Within PBE+D3(BJ), SnSiO4 (Cc) (remark: doubtful) is found to have a direction-averaged hole mass mh (harmonic mean) of 5.748 mₑ.
Within PBE, Hf2Au3In3 (Amm2) is found to have an atomic volume of 20.5 Å³ per atom.
Within r²SCAN, PtPdCd2 (C2/m) is found to have an electronic density of states near the Fermi level (within about 0.2 eV) of 0.423 states/eV per atom and a mean magnitude of the group velocity on the Fermi surface of 7.004 10⁵ m/s.
Within MACE-MPA-0 (machine-learned potential), CoPt2Ni2Si4 (P3m1) is found to have an atomic volume of 14.3 Å³ per atom.
Within revPBE, CaCdF4 (P4/mmm) ((100)-plane biaxial strain: +1.6%, cell clamped out of plane) is found to have a direction-averaged hole mass mh (harmonic mean) of 2.079 mₑ.
Within AM05, Hf2SiGe3N8 (Cm) is found to have an atomic volume of 11.0 Å³ per atom.
Within PBE, HfMo (Cmmm) is found to have a crystallographic density Dx of 12.36 g/cc, an average nearest-neighbor distance ⟨dNN⟩ of 2.797 angstrom, a cell length a of 3.361 angstrom, a b lattice parameter of 4.905 angstrom, a cell parameter along the c axis of 4.472 angstrom and an average distance from the Hf site to its 14 nearest neighbors of 3.077 angstrom.
Within LDA, CdGaAlSe4 (I-4) is found to have an atomic volume of 24.6 Å³ per atom.
Within PBEsol, Zn2SeTe (P-4m2) is found to have a B0 of 57 GPa.
Within GFN1-xTB (tight binding), AlB5N6 (R3) is found to have a calculated lowest direct bandgap of 5.247 eV.
CSi3 (P-4m2) (strained +2.25% in shear between [100] and [001]) was studied in r²SCAN, where its electronic density of states near the Fermi level (within about 0.2 eV) equals 0.103 states/eV per atom.
Within PBEsol, double perovskite MgLa2ZrO6 (+0.75% axial strain in the [100] direction) (remark: doubtful) is found to have a me* of 1.45 mₑ.
Si-XII (under biaxial strain of -2% in the (0001) plane) was studied in PBEsol, where its atomic volume equals 17.6 Å³ per atom. When unstrained Si (Fd-3m) is measured, the volume is 20.02 Å³/atom (diffraction).
H4CaMgO4 (C2/m) was studied in SevenNet-l3i5+D3(BJ) (machine-learned potential), where its Hill shear modulus equals 31.79 GPa, its VRH Young's modulus equals 79.72 GPa and its isotropic Poisson ratio (VRH) equals 0.254.
W3Mo (Pm-3m) was studied in r²SCAN, where its ΔHf equals 0.54 eV/atom.
Nb2PtNiSi2 (P2_1/m) was studied in PBE, where its electronic density of states near the Fermi level (within about 0.4 eV) equals 0.522 states/eV per atom.
Within PBE+rVV10L+U, MnS (R-3m) (+1.6% axial strain in the [0001] direction) is found to have a total magnetic moment per atom of 0.00 μB per atom.
Within PET-MAD-S 1.6+D3(BJ) (machine-learned potential), GaAl2As3 (P3m1) (under biaxial strain of +2.4% in the (0001) plane) is found to have a strain energy of 12.23 meV/atom and a ⟨σ∥⟩ (tension positive) of 3.500 GPa.
ScInO3 (R-3) was studied in HSE06, where its calculated band gap equals 4.55 eV.
VNbC2 (P4/mmm) was studied in PBE, where its ΘD (elastic) equals 831.6 K.
Within SevenNet-l3i5+D3(BJ) (machine-learned potential), W2Mo2S7Se (P3m1) (+2% biaxial strain in the (0001) plane, other dimensions held) is found to have a strain energy of 11.54 meV/atom and a ⟨σ∥⟩ (tension positive) of 4.996 GPa.
Within r2SCAN+D3(BJ), MgLiBi (F-43m) is found to have an electronic density of states near the Fermi level (within about 0.2 eV) of 0.190 states/eV per atom, a Hill shear modulus of 19.54 GPa, a VRH Young's modulus of 50.30 GPa, a second-order elastic constant C11 of 53.49 GPa, a second-order elastic constant C12 of 32.25 GPa and a second-order elastic constant C44 of 29.37 GPa.
MgZnHf2O6 (R3) was studied in PBEsol, where its second-order elastic constant C33 equals 225.6 GPa, its second-order elastic constant C44 equals 49.53 GPa, its isotropic Poisson ratio (VRH) equals 0.331, its polycrystalline longitudinal elastic wave velocity vl equals 5.559 km/s, its aggregate shear-wave velocity VS equals 2.797 km/s and its ΘD (elastic) equals 414.4 K.
Within PBE, Chevrel phase Mo6FeSe8 is found to have an atomic volume of 20.2 Å³ per atom.